Simulation summary

According to PET-OMat-S (machine-learned potential), FePt2Pd (No. 47) has a shear modulus (VRH average) of 92.12 GPa, a VRH-averaged elastic modulus E of 195.3 GPa, a Poisson's ratio (Hill) of 0.060, a longitudinal sound speed in the polycrystalline material of 3.494 km/s, a transverse sound velocity v_t of the polycrystalline aggregate of 2.390 km/s and a Debye temperature from elastic constants of 320.0 K. According to SevenNet-0 (machine-learned potential), CoNi2Al6 (No. 164) has a shear modulus (VRH average) of 42.88 GPa, a VRH-averaged elastic modulus E of 115.9 GPa, an elastic constant C11 of 186.5 GPa, an elastic constant C12 of 100.8 GPa, an elastic constant C13 of 103.7 GPa and an elastic constant C33 of 182.8 GPa. At the PET-OMat-S (machine-learned potential) level, TiBiSc2O6 (No. 146) shows a shear modulus (VRH average) of 45.43 GPa, a VRH-averaged elastic modulus E of 122.2 GPa, an elastic constant C11 of 226.0 GPa, an elastic constant C12 of 125.6 GPa, an elastic constant C13 of 100.5 GPa and an elastic constant C33 of 135.7 GPa. According to DFT (PBEsol), double perovskite Cs2AgInBr6 (No. 225) has a shear modulus (VRH average) of 10.95 GPa, a VRH-averaged elastic modulus E of 29.15 GPa, an elastic constant C11 of 46.07 GPa, an elastic constant C12 of 20.16 GPa, an elastic constant C44 of 9.78 GPa and a Poisson's ratio (Hill) of 0.331. At the DFT (PBE) level, Heusler MnFe2Si (remark: not the ground state; doubtful) shows a shear modulus (VRH average) of 66.18 GPa, a VRH-averaged elastic modulus E of 181.8 GPa and a Poisson's ratio (Hill) of 0.373. At the PET-MAD-S 1.6+D3(BJ) (machine-learned potential) level, YInN2 (No. 156) shows a shear modulus (VRH average) of 97.25 GPa, a VRH-averaged elastic modulus E of 245.1 GPa, a largest normal-mode wavenumber at the simulation cell's Brillouin-zone center of 599.3 cm⁻¹, a configurational energy (P-3m1 ordering taken as zero) of -14.44 meV/atom, a Poisson's ratio (Hill) of 0.260 and a longitudinal sound speed in the polycrystalline material of 6.465 km/s. According to DFT (PBE), HfGeO4 (No. 88) has a shear modulus (VRH average) of 89.71 GPa, a VRH-averaged elastic modulus E of 235.7 GPa, an elastic constant C11 of 397.1 GPa, an elastic constant C12 of 162.9 GPa and an elastic constant C13 of 127.0 GPa. At the SevenNet-0 (machine-learned potential) level, BaCo2ZrO6 (P4/mmm) shows a shear modulus (VRH average) of 29.11 GPa, a VRH-averaged elastic modulus E of 81.49 GPa, an elastic constant C11 of 206.5 GPa, an elastic constant C12 of 75.92 GPa, an elastic constant C13 of 105.9 GPa and an elastic constant C33 of 242.9 GPa. According to MACE-MPA-0 (machine-learned potential), AgCu3Co2Sb2 (No. 160) has a shear modulus (VRH average) of 21.26 GPa, a VRH-averaged elastic modulus E of 58.52 GPa, an elastic constant C11 of 134.0 GPa, an elastic constant C12 of 85.15 GPa, an elastic constant C13 of 59.28 GPa and an elastic constant C33 of 80.26 GPa. At the PET-OMat-S (machine-learned potential) level, Ba2CrVS6 (No. 164) shows a shear modulus (VRH average) of 11.62 GPa, a VRH-averaged elastic modulus E of 32.25 GPa, an elastic constant C11 of 75.18 GPa, an elastic constant C12 of 35.57 GPa, an elastic constant C13 of 25.93 GPa and an elastic constant C33 of 111.0 GPa. At the PET-OMAD-S (machine-learned potential) level, LaRu3SiSb (No. 187) shows a shear modulus (VRH average) of 68.00 GPa, a VRH-averaged elastic modulus E of 178.9 GPa, an elastic constant C11 of 221.0 GPa, an elastic constant C12 of 109.2 GPa, an elastic constant C13 of 129.9 GPa and an elastic constant C33 of 298.3 GPa. According to SevenNet-l3i5 (machine-learned potential), FeSi (P63/mmc) (started as NiAs type) has a shear modulus (VRH average) of 82.22 GPa, a VRH-averaged elastic modulus E of 219.9 GPa and an energy difference ΔE with respect to the P213 phase of 145.9 meV/atom. When FeSi (P213) is measured, the shear modulus is 116.5 GPa (ultrasonic interferometry with synchrotron X-rays) and the Young's modulus is 310 GPa.